Computed values

crystal & symmetry & method & volume [Å³ per atom] & measured \\
\hline
C15 ScCo$_2$ & - & r2SCAN & 13.7 & volume = 13.63 Å³/atom (diffraction) \\
Ti$_4$SnSb (titanium tin antimonide) & I4mm, #107 & r2SCAN & 19.0 & - \\